Simulation summary

crystal  symmetry  system  observed  functional  remark  result
Ir$_{2}$PtNiSi$_{4}$  No. 6  -0.8% biaxial strain in the (100) plane  -  PBE  -  unit-cell edge length a 5.402 Å; b 3.491 Å; c 6.001 Å; density ρ 11.01 g/cc; mean distance to the closest neighbouring atom 2.388 Å; shortest Ir–neighbor distance in the first coordination shell 2.379 Å
Y$_{2}$CrMnO$_{6}$  No. 14  -  -  PBE+U  -  unit-cell edge length a 7.608 Å; b 5.313 Å; c 5.702 Å; lattice angle β of the conventional cell 90.40 °
Ge₃SSeTe  P3m1, trigonal  -  -  PBEsol  -  unit-cell edge length a 3.957 Å; c 9.889 Å; density ρ 5.654 g/cc; mean distance to the closest neighbouring atom 2.689 Å
BaSrScNbO$_{6}$  No. 129  -  -  PBE  -  unit-cell edge length a 5.816 Å; c 8.299 Å; density ρ 5.428 g/cc; mean distance to the closest neighbouring atom 2.169 Å; shortest Ba–neighbor distance in the first coordination shell 2.844 Å; longest Ba bond length in the first coordination shell 3.001 Å
Cd$_{2}$SSe  No. 8  -  -  r²SCAN  -  unit-cell edge length a 15.71 Å; b 4.254 Å; c 10.12 Å; density ρ 5.134 g/cc; mean distance to the closest neighbouring atom 2.577 Å
Li6SiWTe8  P-42m  -1.6% biaxial strain in the (001) plane  -  PBE  -  unit-cell edge length a 6.564 Å; c 13.18 Å; density ρ 3.725 g/cc; mean distance to the closest neighbouring atom 2.627 Å; shortest Te–neighbor distance in the first coordination shell 2.555 Å; longest Te bond length in the first coordination shell 2.855 Å
SnGeO4  Cmmm  +1% biaxial strain in the (001) plane  -  PBEsol  -  unit-cell edge length a 6.520 Å; b 6.626 Å; c 3.033 Å; density ρ 6.471 g/cc; mean distance to the closest neighbouring atom 1.941 Å; shortest Sn–neighbor distance in the first coordination shell 2.030 Å
MnFe$_{3}$  No. 12  +0.75% uniaxial strain along [100]  -  LDA  -  unit-cell edge length a 8.013 Å; b 2.395 Å; c 4.143 Å; density ρ 9.445 g/cc; mean distance to the closest neighbouring atom 2.391 Å; shortest Fe–neighbor distance in the first coordination shell 2.388 Å
Ba$_{3}$TaTi$_{2}$O$_{9}$  No. 123  -1% uniaxial strain along [110]  -  PBE  -  unit-cell edge length a 4.051 Å; c 12.34 Å; density ρ 6.830 g/cc; mean distance to the closest neighbouring atom 2.168 Å; shortest Ba–neighbor distance in the first coordination shell 2.791 Å; longest Ba bond length in the first coordination shell 2.993 Å
inverse Heusler Mn2CoGe  F-43m  -  a = 5.8 Å (polycrystal, powder XRD)  PBEsol  doubtful  unit-cell edge length a 5.648 Å; density ρ 8.900 g/cc; mean distance to the closest neighbouring atom 2.446 Å; shortest Co–neighbor distance in the first coordination shell 2.446 Å; longest Co bond length in the first coordination shell 2.446 Å
PbWS$_{2}$Se$_{2}$  No. 10  -1.6% uniaxial strain along [001]  -  rev-vdW-DF2  -  unit-cell edge length a 5.688 Å; b 3.406 Å; c 7.161 Å; density ρ 7.394 g/cc; mean distance to the closest neighbouring atom 2.521 Å; shortest W–neighbor distance in the first coordination shell 2.426 Å
PZO (PbZrO$_{3}$)  No. 38  -0.5% biaxial strain in the (010) plane  PbZrO3 (Amm2): a = 4.134, b = 5.89, c = 5.897 Å (diffraction, on the paper's own axes); unstrained PbZrO3 (Pbam): density = 8.3 g/cm³  PBEsol  -  unit-cell edge length a 4.097 Å; b 5.887 Å; c 5.965 Å; density ρ 7.995 g/cc; mean distance to the closest neighbouring atom 2.094 Å; shortest O–neighbor distance in the first coordination shell 2.016 Å
TaNbN2  P4/mmm  -  -  PBE  -  unit-cell edge length a 3.128 Å; c 4.412 Å; density ρ 11.61 g/cc; mean distance to the closest neighbouring atom 2.206 Å
Ta$_{2}$PdS$_{6}$  No. 12  +1.5% uniaxial strain along [010]  Ta2PdS6 (C2/m): a = 11.787, b = 3.272, c = 9.971 Å (diffraction, on the paper's own axes)  PBE+D3(BJ)  -  unit-cell edge length a 11.54 Å; b 3.294 Å; c 9.818 Å; density ρ 6.473 g/cc; mean distance to the closest neighbouring atom 2.403 Å; shortest Ta–neighbor distance in the first coordination shell 2.482 Å
HBr phase III  Cmc21  -  a = 6.12, b = 5.44, c = 5.614 Å (diffraction, on the paper's own axes)  r2SCAN+D3(BJ)  doubtful  unit-cell edge length a 6.200 Å; c 5.403 Å
manganese phosphorus trisulfide (MnPS$_{3}$)  No. 12  -  a = 6.08 Å (on the paper's own axes)  r2SCAN+rVV10  -  unit-cell edge length a 6.024 Å; b 10.44 Å; c 6.767 Å; density ρ 2.972 g/cc; mean distance to the closest neighbouring atom 2.139 Å; lattice angle β of the conventional cell 107.0 °
SnGeSe$_{2}$  No. 26  -  -  rev-vdW-DF2  -  unit-cell edge length a 4.030 Å; b 4.447 Å; c 11.30 Å; density ρ 5.728 g/cc; mean distance to the closest neighbouring atom 2.637 Å; shortest Se–neighbor distance in the first coordination shell 2.553 Å
WMoO6  P4/mmm  at 10 GPa  -  PBEsol  -  unit-cell edge length a 3.751 Å; c 7.500 Å; density ρ 5.914 g/cc; mean distance to the closest neighbouring atom 1.873 Å; shortest O–neighbor distance in the first coordination shell 1.869 Å; longest O bond length in the first coordination shell 1.881 Å
InAl$_{2}$GaO$_{6}$  No. 146  +2% biaxial strain in the (0001) plane  -  PBE  -  unit-cell edge length a 5.171 Å; c 13.33 Å; density ρ 5.400 g/cc; mean distance to the closest neighbouring atom 1.949 Å; shortest O–neighbor distance in the first coordination shell 1.910 Å; longest O bond length in the first coordination shell 2.117 Å
CaPbTe$_{2}$  No. 123  +0.8% biaxial strain in the (001) plane  -  PBE  -  unit-cell edge length a 4.630 Å; c 6.476 Å; density ρ 6.009 g/cc; mean distance to the closest neighbouring atom 3.238 Å; shortest Pb–neighbor distance in the first coordination shell 3.238 Å; longest Pb bond length in the first coordination shell 3.274 Å
δ-Ni$_{3}$Sb  -  -1% uniaxial strain along [001]  Ni3Sb (Pmmn): a = 4.301, b = 5.35, c = 4.526 Å (diffraction, on the paper's own axes)  PBE  -  unit-cell edge length a 4.294 Å; b 5.359 Å; c 4.499 Å; density ρ 9.555 g/cc; mean distance to the closest neighbouring atom 2.578 Å; shortest Ni–neighbor distance in the first coordination shell 2.572 Å
RhCo  P-3m1  -  -  PBE  -  unit-cell edge length a 2.653 Å; c 8.388 Å; density ρ 10.51 g/cc; mean distance to the closest neighbouring atom 2.522 Å; shortest Rh–neighbor distance in the first coordination shell 2.587 Å; longest Rh bond length in the first coordination shell 2.761 Å
w-boron arsenide  -  +1.2% biaxial strain in the (0001) plane  unstrained BAs (F-43m): density = 5.22 g/cm³  PBEsol  -  unit-cell edge length a 3.402 Å; c 5.555 Å; density ρ 5.114 g/cc; mean distance to the closest neighbouring atom 2.082 Å; shortest B–neighbor distance in the first coordination shell 2.082 Å; longest B bond length in the first coordination shell 2.085 Å
FeNi$_{3}$B$_{2}$  No. 42  +2% uniaxial strain along [010]  -  PBEsol  not the ground state  unit-cell edge length a 4.140 Å; b 7.171 Å; c 6.964 Å; density ρ 8.145 g/cc; mean distance to the closest neighbouring atom 2.109 Å; shortest B–neighbor distance in the first coordination shell 2.070 Å
Ni$_{2}$Cu$_{3}$Al$_{3}$  No. 12  +3% biaxial strain in the (010) plane  -  r²SCAN  -  unit-cell edge length a 8.815 Å; b 3.856 Å; density ρ 6.387 g/cc; mean distance to the closest neighbouring atom 2.410 Å; shortest Ni–neighbor distance in the first coordination shell 2.394 Å
Fe3Co2Pt  P2/m  -0.75% biaxial strain in the (001) plane  -  PBE  -  unit-cell edge length a 2.569 Å; b 3.803 Å; c 7.620 Å; density ρ 10.85 g/cc; mean distance to the closest neighbouring atom 2.444 Å; shortest Pt–neighbor distance in the first coordination shell 2.569 Å
ScTi$_{3}$N$_{4}$  No. 221  -  -  PBE  -  unit-cell edge length a 4.311 Å; density ρ 5.069 g/cc; mean distance to the closest neighbouring atom 2.155 Å
GeSi$_{7}$  No. 160  -  -  PBEsol  -  unit-cell edge length a 3.861 Å; c 37.79 Å; density ρ 2.749 g/cc; mean distance to the closest neighbouring atom 2.355 Å; shortest Si–neighbor distance in the first coordination shell 2.346 Å; longest Si bond length in the first coordination shell 2.399 Å
TiNiSi  No. 216  -  -  PBE  -  unit-cell edge length a 5.575 Å; density ρ 5.162 g/cc; mean distance to the closest neighbouring atom 2.414 Å; shortest Ni–neighbor distance in the first coordination shell 2.414 Å; longest Ni bond length in the first coordination shell 2.414 Å
Fe3Al  Fm-3m  at 10 GPa  Fe3Al (BiF3 type (D03), Fm-3m) at ambient pressure: a = 5.792 Å; Fe3Al (Fm-3m) at ambient pressure: density = 6.7 g/cm³  PBEsol  -  unit-cell edge length a 5.568 Å; density ρ 7.486 g/cc; mean distance to the closest neighbouring atom 2.411 Å; shortest Al–neighbor distance in the first coordination shell 2.411 Å; longest Al bond length in the first coordination shell 2.411 Å; ΔV/V$_{0}$ -4.890 %
HfZr$_{2}$TiSi$_{4}$  No. 25  -  -  PBEsol  -  unit-cell edge length a 3.775 Å; b 7.544 Å; c 4.711 Å; density ρ 6.451 g/cc; mean distance to the closest neighbouring atom 2.662 Å
MoSTe  No. 160  -  -  PBE+D3(BJ)  -  unit-cell edge length a 3.324 Å; c 18.94 Å; density ρ 7.027 g/cc; mean distance to the closest neighbouring atom 2.515 Å; shortest S–neighbor distance in the first coordination shell 2.416 Å; longest S bond length in the first coordination shell 2.416 Å